{"formula": "AlAsO4", "sg": "I-4", "xc": "r2SCAN+rVV10", "bulk modulus B_0 [GPa]": 23, "experimental value": "AlAsO4 (low-quartz type, P3121): bulk modulus = 36 GPa (single crystal, single-crystal X-ray diffraction in diamond-anvil cell)"}
{"formula": "half-Heusler MgCuSb", "xc": "r2SCAN+rVV10", "bulk modulus B_0 [GPa]": 78}